{"formula": "boron monophosphide", "sg": "P6₃/mmc", "observed": "BP (F-43m): formation enthalpy = -115 kJ/mol (give or take 0.024, from β-rhombohedral boron and white phosphorus, at 298 K, by fluorine combustion calorimetry)", "xc": "PET-OMat-S (machine-learned potential)", "remark": "doubtful: it includes the strain energy of another functional's geometry", "heat of formation [eV per atom]": 0.0}
{"formula": "Ge₂ScBiSb₂Te₈", "sg": "R3m", "xc": "GGA-PBE", "remark": "doubtful: it includes the strain energy of another functional's geometry", "heat of formation [eV per atom]": -0.3}
{"formula": "hexagonal lanthanum oxysulphide", "sg": "P-3m1", "observed": "formation enthalpy = -1724 kJ/mol, or -3.573 eV/atom (powder, average of compiled experimental values)", "xc": "SevenNet-0 (machine-learned potential)", "heat of formation [eV per atom]": -3.2}
{"formula": "CuAl₇", "sg": "Pmmm", "xc": "MACE-MPA-0 (machine-learned potential)", "heat of formation [eV per atom]": 0.0}
{"formula": "Pt₃SSe₅", "sg": "P31m", "xc": "PBE+D3(BJ)", "heat of formation [eV per atom]": -0.4}
{"formula": "In₃NAsSb", "sg": "P3m1", "xc": "SevenNet-0 (machine-learned potential)", "heat of formation [eV per atom]": 0.2}
{"formula": "W₂CoPtP₂", "sg": "Pmn2₁", "xc": "MACE-MPA-0 (machine-learned potential)", "heat of formation [eV per atom]": -0.2}
{"formula": "K2MnTe2", "sg": "Ibam", "xc": "BLYP", "remark": "doubtful: it includes the strain energy of another functional's geometry", "heat of formation [eV per atom]": -0.9}
{"formula": "ordered Hf₀.₅Ti₀.₅O₂", "sg": "P2₁2₁2", "observed": "HfTiO4 (orthorhombic alpha-PbO2 type, disordered, Pbcn): formation enthalpy = -2034 kJ/mol (powder, 298 K, oxide-melt solution calorimetry with tabulated oxide enthalpies)", "xc": "vdW-DF-cx", "remark": "doubtful: it includes the strain energy of another functional's geometry", "heat of formation [eV per atom]": -3.5}
{"formula": "potassium metasilicate", "sg": "Cmcm", "observed": "K2SiO3 (phase not stated): formation enthalpy = -357.1 kcal/mol (single crystal, 298 K)", "xc": "LDA", "heat of formation [eV per atom]": -2.6}
{"formula": "PtNi₅", "sg": "Pmmm", "xc": "GGA-PBE", "heat of formation [eV per atom]": 0.0}
{"formula": "ordered Al₀.₅In₀.₅P", "sg": "Cm", "xc": "PET-OMAD-S (machine-learned potential)", "heat of formation [eV per atom]": -0.4}
{"formula": "B20 nickel monosilicide", "sg": "P2₁3", "observed": "NiSi (Pnma): formation enthalpy = -89.6 kJ/mol, or -0.464 eV/atom (298 K)", "xc": "GGA-PBEsol", "heat of formation [eV per atom]": -0.5}
{"formula": "SnSi2O6", "sg": "C2", "xc": "GGA-PBEsol", "heat of formation [eV per atom]": -2.4}
{"formula": "HfTiGe₂O₈", "sg": "P-1", "xc": "SCAN", "heat of formation [eV per atom]": -2.7}
{"formula": "GaAl₃N₃P", "sg": "P3m1", "xc": "GGA-PBE", "heat of formation [eV per atom]": -0.9}